compound; space group; system; measured; theory; remark; result
In4AlNSb4; R3m; -; -; rMS-RPBEl; -; density of electronic states g(E) within roughly 0.2 eV on either side of the Fermi level 0.158 states/eV per atom
Cl7InSe; P1; P = 4 GPa; -; HSE06+D3; -; V/N 24 Å3/atom
Ge2NiTa2; C2/m; -; -; SevenNet-l3i5 (machine-learned potential); -; V/N 15 Å3/atom
GaNiPdTi; F-43m; -; -; rSCAN; doubtful: it includes the strain energy of another functional's geometry; enthalpy of formation -0.6 eV per atom
Co5Ge3Ni; P6_3/mcm; P = 4 GPa; -; DFT (PBEsol); -; "density of electronic states g(E) within roughly 0.4 eV on either side of the Fermi level 1.054 states/eV per atom; spin polarization near the Fermi level -14.91 %; largest single-site spin moment (m_max) 0.451 μ_B"
Zr2MoGa2; P4/mbm; -; -; r2SCAN meta-GGA; -; V/N 18 Å3/atom
AsBa4NiO8; Cmmm; -; -; SevenNet-0 (machine-learned potential); -; lowest zone-center optical phonon frequency (negative if imaginary) 81.01 cm⁻¹
Ga4N3F3; Cm; -; -; WC; -; V/N 11 Å3/atom
CuFeHf4P2; Pm; -; -; PBEsol+DMFT; -; calculated bandgap 0.0 eV
tin(IV) selenide (SnSe2); P2_1/c; -; SnSe2 (CdI2 type, P-3m1): band gap 0.97 eV (single crystal, 300 K, indirect, forbidden transitions, optical absorption edge); PBE0; -; calculated bandgap 3.1 eV
Cd2Al3GaSe8; C2; -; -; HSE06 hybrid DFT; -; electron effective mass 0.20 m0
AlAuGeSe4; I-4; cell parameters taken from AuAlSiSe4; -; TASK; -; electron effective mass 0.21 m0
C10H8N6; P2_1/c; [100], [010] shear strain component = +3.38%; -; r2SCAN+D3(BJ); -; calculated bandgap 3.1 eV
Ba2GaTe4; P2_1/m; -; -; GAM; doubtful: it includes the strain energy of another functional's geometry; enthalpy of formation -0.9 eV per atom
VS2; P-3m1; -; -; DFT-LDA; -; "density of electronic states g(E) within roughly 0.2 eV on either side of the Fermi level 0.718 states/eV per atom; mean magnitude of the group velocity on the Fermi surface 3.222 10⁵ m/s"
Hg3Zn3Se5Te; P3m1; -; -; SevenNet-l3i5 (machine-learned potential); without LO-TO splitting; maximum zone-center phonon frequency (no LO-TO splitting) 196 cm⁻¹
CdNaPS4; I-4; -; -; SevenNet-0 (machine-learned potential); -; bulk modulus B 22 GPa
O4SiW; I4_1md; Imm2 ordered phase; -; LAK; doubtful: it includes the strain energy of another functional's geometry; energy relative to the I41md ordering -0.063 meV atom⁻¹
CoMn3Si2V2; R3m; -; -; r2SCAN meta-GGA; -; "stiffness matrix element C44 164.7 GPa; Poisson's ratio νH in the Hill approximation 0.247; vL (polycrystal) 8.238 km/s; transverse sound velocity vt of the polycrystalline aggregate 4.773 km/s; Debye temperature (elastic) 710.1 K"
CaCu6LaSc; P6/mmm; -; -; r2SCAN meta-GGA; without LO-TO splitting; maximum zone-center phonon frequency (no LO-TO splitting) 248 cm⁻¹
BaHf2O6Pb; Pmm2; -; -; r2SCAN meta-GGA; -; "crystal density 9.256 g/cc; average nearest-neighbor distance 2.185 Å; a 4.149 Å; b lattice parameter 8.288 Å; c 4.160 Å; mean Hf-site bond distance (CN = 6) 2.079 Å"
BaO6PbSn2; Pmm2; -; -; r2SCAN meta-GGA; -; enthalpy of formation -2.0 eV per atom
C6H4ClNO2; P-1; P = 1.5 GPa; C6H4ClNO2 (P-1): a = 3.741, b = 5.761, c = 14.737 Å (single crystal, 90 K, single-crystal X-ray diffraction, on the paper's own axes); HSE06+D3; -; "a 3.640 Å; b lattice parameter 5.624 Å; c 14.33 Å; crystal density 1.830 g/cc; average nearest-neighbor distance 1.194 Å"
Al2C3W5; R-3m; -; -; DFT (PBEsol); -; V/N 13 Å3/atom